DFT results

With PBEsol, we obtain for hexagonal Na3Ba3AsSb2 in P-62m, no. 189 an average volume per atom of 32.8 Å^3/atom.
With HSE03, we obtain for orthorhombic Rb3AgI2 in Immm, no. 71 an average volume per atom of 51.8 Å^3/atom.
Calculations on orthorhombic Nb2Ta2CN2 in Imm2, no. 44 with SevenNet-0 (machine-learned potential) yield an average volume per atom of 12.3 Å^3/atom.
With PET-OMat-S (machine-learned potential), we obtain for HfZr2Co6Sn3 in Immm an average volume per atom of 15.5 Å^3/atom.
Calculations on rhombohedral Mg3Ga2O6 in R3m, no. 160 with PET-MAD-S 1.6 (machine-learned potential) yield an average volume per atom of 11.1 Å^3/atom.
Calculations on tetragonal LaPtGaN in P4/nmm, no. 129 with LDA yield an average volume per atom of 16.9 Å^3/atom.
With HSE06, we obtain for Pb3HgSe4 in P4/mmm an average volume per atom of 28.1 Å^3/atom.
With GFN1-xTB (tight binding), we obtain for cubic TiS2 in Fd-3m (-2.25% biaxial strain in the (110) plane) an average volume per atom of 18.2 Å^3/atom. Measurements on unstrained TiS2 (C2/m) find a volume of 39.12 Å³/atom (diffraction).
With HSE06, we obtain for Hg7Se2Te5 in R3m an average volume per atom of 33.6 Å^3/atom.
With optB88-vdW, we obtain for triclinic ScAsSSe3 in P1, no. 1 an average volume per atom of 26.0 Å^3/atom.
With PBEsol, we obtain for grumiplucite (HgBi2S4) an average volume per atom of 24.8 Å^3/atom. In the lab, it shows a volume of 25.32 Å³/atom (diffraction).
With LDA, we obtain for Rb2SiH6 in Fm-3m an average volume per atom of 13.2 Å^3/atom.
With PBEsol, we obtain for tetragonal CdSiP2 in I-42d, no. 122 (-1% biaxial strain in the (100) plane) an average volume per atom of 20.7 Å^3/atom.
Calculations on monoclinic In3Ga3Sb2As3P in Cm, no. 8 with HSE06 yield an average volume per atom of 27.0 Å^3/atom.
Calculations on hexagonal Ca2NI in P63/mmc, no. 194 (+3% biaxial strain in the (10-10) plane) with r2SCAN+D3(BJ)-ATM yield an average volume per atom of 23.4 Å^3/atom.
Calculations on diamond (C) (-1.2% biaxial strain in the (110) plane) with r2SCAN yield an average volume per atom of 5.5 Å^3/atom. As measured, unstrained C (Fd-3m) has a volume of 5.67 Å³/atom (323 K, diffraction).
Calculations on TaNb2MoP4 in Pmm2 with OFR2 yield an average volume per atom of 15.4 Å^3/atom.
With LDA, we obtain for tetragonal HfRhNiZn in I-4m2, no. 119 an average volume per atom of 13.8 Å^3/atom.
With MACE-MPA-0 (machine-learned potential), we obtain for AuBiW2O8 in I-4 an average volume per atom of 14.4 Å^3/atom.
With PBEsol, we obtain for Sr2PbO4 in P21/m an average volume per atom of 18.5 Å^3/atom. Experimentally, Sr2PbO4 (Pbam) has a volume of 15.47 Å³/atom (diffraction).
Calculations on monoclinic Mg3CdSSeTe2 in Cm, no. 8 with PET-MAD-S 1.6 (machine-learned potential) yield an average volume per atom of 29.3 Å^3/atom.
Calculations on tetragonal Pd2CuAl in I4/mmm, no. 139 with HSE06 yield an average volume per atom of 13.7 Å^3/atom.
Calculations on rhombohedral Ba2Rh2Ga in R-3m, no. 166 with HSE06 yield an average volume per atom of 33.2 Å^3/atom.
Calculations on hexagonal Na2Zn2GeSn in P-6m2, no. 187 with r2SCAN yield an average volume per atom of 21.3 Å^3/atom.